Simulation summary

Crystal & Symmetry & System & Theory & Cell volume per atom [Å³/atom] & observed \\
\hline
cubic LiBiHfTiO$_6$ & F$\bar{4}$3m & at a pressure of 12 GPa & r²SCAN & 11.7 & - \\
orthorhombic Ag$_5$F$_3$I$_2$ & Immm & at a pressure of 4.5 GPa & LDA & 17.0 & - \\
orthorhombic Mo$_2$S$_3$Se & Pmm2 & - & PET-MAD-S 1.6+D3(BJ) (machine-learned potential) & 18.5 & - \\
cubic perovskite SrFeO$_3$ & - & ferromagnetic (001) planes stacked antiferromagnetically & PBEsol & 11.0 & - \\
monoclinic W$_2$Mo$_3$ & C2/m & ε_[100] = +0.75%, uniaxial & SevenNet-0 (machine-learned potential) & 16.1 & - \\
orthorhombic TaNbRu$_5$Pt & Pmm2 & - & AM05 & 14.3 & - \\
hexagonal SrO & P6$_3$/mmc & initial symmetry P63/mmc & PBEsol & 19.9 & SrO (Fm-3m): volume 17.18 Å³/atom (diffraction) \\
cubic SrCaZrTiO$_6$ & F$\bar{4}$3m & - & PBE & 13.1 & - \\
wurtzite GaAs & P6$_3$mc & (10$\bar{1}$0) biaxial strain, ε = -2% & PBEsol & 22.0 & unstrained GaAs (F-43m): volume 22.59 Å³/atom (diffraction) \\
orthorhombic Pt$_2$GeSi & Pmma & (001) biaxial strain, ε = -1.5% & PET-OMat-S (machine-learned potential) & 15.5 & - \\
monoclinic Ni$_3$Sn$_2$Bi$_2$ & Cm & (010) biaxial strain, ε = -1% & LDA & 18.2 & - \\
tetragonal Cs$_3$BrI$_2$ & I4/mmm & (001) biaxial strain, ε = -2.25% & r²SCAN & 53.8 & - \\
orthorhombic Ge$_3$HfO$_8$ & Immm & - & PBEsol & 10.2 & - \\
CaAl2Si2-type BaCd$_2$As$_2$ & - & - & MS2 & 27.1 & - \\
orthorhombic NbW$_2$MoS$_8$ & Imm2 & ε_[001] = -4.5%, uniaxial & PBE+D3(BJ) & 17.1 & - \\
hexagonal SiC & P$\bar{6}$m2 & - & SevenNet-l3i5 (machine-learned potential) & 8.3 & SiC (51-layer polytype, R3m): volume 10.34 Å³/atom (diffraction) \\